Calculated properties

crystal & space group & case & functional & remark & heat of formation [eV atom⁻¹] & measured \\
\hline
cubic MoRhCoCu & F-43m, #216 & - & r2SCAN-L & not the ground state & 0.09 & - \\
monoclinic Gd$_{6}$GeTe$_{3}$Se$_{2}$ & C2/m, #12 & - & HSE06 & not the ground state & -1.64 & - \\
monoclinic HgMnH$_{6}$ & C2/m, #12 & - & SCAN+rVV10 & - & 0.38 & - \\
Cs2TiClBr5 & I4mm & - & r²SCAN & - & -1.93 & - \\
La5YAs6 & C2/m & - & HSE06 & doubtful: it includes the strain energy of another functional's geometry & -1.82 & - \\
rhombohedral Sc$_{2}$MnZrO$_{6}$ & R3, #146 & - & GGA-PBEsol & - & -3.07 & - \\
monoclinic ordered MoSe$_{0.5}$Te$_{0.25}$S$_{1.25}$ & Cm, #8 & - & r2SCAN+SOC & doubtful: it includes the strain energy of another functional's geometry & -0.70 & - \\
V3SnO8 & P2 & - & rMS-RPBEl & doubtful: it includes the strain energy of another functional's geometry & -2.00 & - \\
orthorhombic IrGa & Pnma, #62 & - & HSE06 & doubtful: it includes the strain energy of another functional's geometry & -0.43 & IrGa (Pm-3m): formation enthalpy -86.6 kJ/mol, or -0.449 eV per atom (give or take 0.019, by direct synthesis calorimetry) \\
tetragonal In$_{5}$N$_{2}$P$_{2}$Sb & I-4m2, #119 & - & r²SCAN & - & -0.03 & - \\
orthorhombic ordered Cs$_{0.5}$Rb$_{0.5}$LiCdTe$_{2}$ & C222, #21 & - & r²SCAN & - & -1.06 & - \\
rhombohedral KUF$_{6}$ & R-3, #148 & - & r²SCAN & - & -3.74 & KUF6 (C2/m): formation enthalpy -2715 kJ/mol (298.15 K, solution calorimetry) \\
CaLaRh4Ge4 & P4/mmm & - & r²SCAN & doubtful: it includes the strain energy of another functional's geometry & -0.92 & - \\
rhombohedral BiAgSeTe & R-3m, #166 & - & MACE-MPA-0+D3(BJ) (machine-learned potential) & - & -0.21 & - \\
tetragonal Fe$_{14}$CoNi & I4/mmm, #139 & - & MACE-MPA-0 (machine-learned potential) & - & 0.01 & - \\
monoclinic V$_{2}$TaC$_{2}$ & C2/c, #15 & - & BEEF-vdW & - & -0.52 & - \\
Hg4As3P5 & P1 & - & GGA-PBEsol & - & 0.04 & - \\
rhombohedral InPF$_{6}$ & R-3, #148 & - & mBEEF & - & -2.63 & - \\
hexagonal YRu & P6$_{3}$/mmc, #194 & - & RPA@r2SCAN & - & -0.19 & - \\
triclinic ordered Ca$_{0.5}$Sr$_{0.5}$PTe$_{1.5}$Se$_{1.5}$ & P1, #1 & - & PET-MAD-S 1.6+D3(BJ) (machine-learned potential) & - & -0.87 & - \\
trigonal LiGeBiSe$_{3}$ & P3m1, #156 & P3m1 order with 50% unlike pairs & r2SCAN+rVV10+SOC & doubtful: it includes the strain energy of another functional's geometry & -0.55 & - \\
cubic Nb$_{2}$CrRu & Fm-3m, #225 & - & SevenNet-l3i5 (machine-learned potential) & - & -0.16 & - \\
rhombohedral Ga$_{4}$NAs$_{2}$Sb & R3m, #160 & - & AM05 & doubtful: it includes the strain energy of another functional's geometry & -0.08 & - \\
Zr3CO & R-3 & - & GGA-PBEsol & - & -1.53 & - \\